Computed values

At the r2SCAN+U level, LiMnVO4 (#63) shows a largest atomic moment of 4.19 μB, a magnetisation of 0.00 T and a lead of parallel spins over the best other order of -9 meV per magnetic atom.
At the r²SCAN level, SrCaCo2N2 (#47) shows a volume of 16.2 Å³ per atom.
At the GGA-PBEsol level, ZrIrSi (#62) (compare: elements) shows a volume in PBEsol of 15.77 Å³ per atom and a formation energy in PBEsol of -1.176 eV per atom.
At the GGA-PBEsol level, Sm5Ge3C (#193) shows an energy to lift an f electron into the empty bands, in the Hubbard-I limit of 5.0 eV.
According to r²SCAN, CoNi2 (#71) has a density of 9.24 g/cm³, an energy above competing phases of 1 meV/atom, a cohesive energy of 4.69 eV/atom and a states at Fermi level of 0.75 per eV per atom.
Experimentally, FeCr2O4 (Fddd) has a band gap of 2.5 eV (single crystal, 10 K, optical conductivity onset from reflectivity). According to G0W0 from r2SCAN, tetragonal FeCr2O4 (start: r²SCAN) has a band gap by G0W0 from r2SCAN of 1.53 eV, a least direct gap within one spin by G0W0 from r2SCAN of 1.53 eV, a splitting of the conduction edge between the spins by G0W0 from r2SCAN of 0.03 eV and a splitting of the valence edge between the spins by G0W0 from r2SCAN of 2.22 eV.
According to r2SCAN+U, Ca2MnOsO6 (P21/c) has a density of 6.15 g/cm³ and an energy above competing phases of -35 meV/atom.
At the r²SCAN level, RbCaFe4P4 (P4/mmm) shows an energy of formation of -0.61 eV per atom.
According to HSE06 with spin-orbit coupling, CaCu2S2 (#164) has a computed band gap of 2.42 eV.
At the HSEsol level, K2Li2TiS4 (#132) shows a net moment of 0.00 μB per atom.
According to HSE, Ba4NI4Br (#23) has a computed least direct gap of 2.98 eV.
At the r²SCAN level, RuTeSe (#31) shows a net moment of 0.00 μB per atom.